{"compound": "Ag2SnBr4Cl2", "space_group": "I4/mmm", "method": "HSE06", "calculated band gap [eV]": 2.27}
{"compound": "δ-TaN", "space_group": "Fm-3m", "measured": "band gap = 0 eV (NaCl type, a metal, no gap)", "method": "LDA", "calculated band gap [eV]": 0.00}
{"compound": "ordered In0.5Ga0.5P", "space_group": "Pmn21", "system": "uniaxial strain ε = +1% along [100]", "measured": "In0.5Ga0.5P (phase not stated): band gap = 1.83 eV (p-type layer in tandem cell)", "method": "HSE06@PBE", "calculated band gap [eV]": 1.85}
{"compound": "beta-TaNO", "system": "uniaxial strain ε = +1.5% along [100]", "measured": "unstrained TaNO (P21/c): band gap = 2.4 eV", "method": "SCAN", "calculated band gap [eV]": 2.31}
{"compound": "rhombohedral CsGeCl3", "system": "uniaxial strain ε = -0.75% along [1-100]", "method": "PBE", "calculated band gap [eV]": 2.06}
{"compound": "ordered Mg0.5Zn0.5Cl2", "space_group": "P2/m", "method": "HSE06@PBE", "calculated band gap [eV]": 5.73}
{"compound": "Hf3S4Se2", "system": "isolated sheet, biaxial in-plane strain ε = -0.75%", "method": "WC", "calculated band gap [eV]": 0.83}
{"compound": "α-quartz SiO2", "space_group": "P3221", "measured": "band gap = 8.6 eV (XPS valence edge plus core-level electron energy loss onset)", "method": "LDA", "calculated band gap [eV]": 6.03}
{"compound": "BaNb2Ta2O11", "space_group": "R-3m", "method": "PBEsol", "calculated band gap [eV]": 2.24}
{"compound": "ordered Ge0.5Si0.5O2", "space_group": "Cmmm", "method": "HSE06", "calculated band gap [eV]": 4.75}
{"compound": "cubic HfV2O7", "space_group": "Pa-3", "system": "ε_biax = +0.8% in the (111) plane", "method": "PBEsol", "calculated band gap [eV]": 2.58}
{"compound": "Sn2PbSiGe4", "space_group": "Pm", "method": "r2SCAN+rVV10", "calculated band gap [eV]": 0.00}
{"compound": "InGa2Sb3", "space_group": "I-4m2", "method": "r2SCAN", "remark": "doubtful: the gap is so narrow that the bands may be crossed or inverted", "calculated band gap [eV]": 0.12}
{"compound": "HfO2", "space_group": "Pca21", "measured": "HfO2 (phase not stated): band gap = 5.8 eV (approximate value)", "method": "HSE03", "calculated band gap [eV]": 5.79}
{"compound": "Lu2TaNbO8", "space_group": "P2", "system": "-2.25% uniaxial strain along [100]", "method": "HSE06@PBE", "calculated band gap [eV]": 5.87}
{"compound": "InSe", "system": "isolated sheet", "method": "rSCAN", "calculated band gap [eV]": 1.82}
{"compound": "B1 NaBr", "system": "+3% strain along [001], no Poisson relaxation", "measured": "unstrained NaBr (rock-salt, Fm-3m): band gap = 7.5 eV (approximate)", "method": "PBEsol+D3(BJ)", "calculated band gap [eV]": 4.13}
{"compound": "LiLaHfTiO6", "space_group": "F-43m", "system": "external pressure of 5 GPa", "method": "HSE06", "calculated band gap [eV]": 3.94}
{"compound": "Ca2TiSnO6", "space_group": "Amm2", "method": "r2SCAN", "calculated band gap [eV]": 3.19}
{"compound": "La2YLuO6", "space_group": "P3m1", "system": "P3m1 ordering, 30% unlike pairs", "method": "PBE", "calculated band gap [eV]": 3.21}
{"compound": "MoSe2", "system": "sheet", "method": "PBE0@PBE", "calculated band gap [eV]": 2.84}
{"compound": "H2PbFe2As2O10", "space_group": "C2/m", "method": "LAK", "calculated band gap [eV]": 1.26}
{"compound": "Pb2ZrTiO6", "space_group": "P4/mmm", "system": "in the Ba2ZrTiO6 lattice", "method": "PBE", "calculated band gap [eV]": 1.56}
{"compound": "AgSn2", "space_group": "Fm-3m", "method": "LDA", "calculated band gap [eV]": 0.00}
{"compound": "ordered Ta0.25Nb0.75Se2", "space_group": "P2/m", "system": "+1.5% biaxial (100) strain at constant perpendicular cell length", "method": "r2SCAN", "calculated band gap [eV]": 0.00}
{"compound": "CdNi3O4", "space_group": "Pm-3m", "system": "+1% strain along [111], no Poisson relaxation", "method": "PBE", "calculated band gap [eV]": 0.00}
{"compound": "InGaAl2O6", "space_group": "R3", "system": "R3 ordering, 75% unlike pairs", "method": "r2SCAN", "calculated band gap [eV]": 3.96}
{"compound": "TiMn2", "space_group": "P63/mmc", "system": "-2.25% biaxial strain in the (0001) plane", "method": "LDA", "calculated band gap [eV]": 0.00}
{"compound": "ReSTe", "space_group": "F-43m", "method": "HSE06@PBE", "calculated band gap [eV]": 0.57}
{"compound": "Ag2Al2SSe3", "space_group": "P3m1", "method": "HSE06", "calculated band gap [eV]": 0.00}
{"compound": "zinc-blende GaP", "space_group": "F-43m", "measured": "band gap = 2.24 eV (300 K)", "method": "PBE", "calculated band gap [eV]": 1.59}
{"compound": "HfWN2", "space_group": "P-6m2", "system": "ε_biax = +1.2% in the (0001) plane", "method": "PBE", "calculated band gap [eV]": 0.00}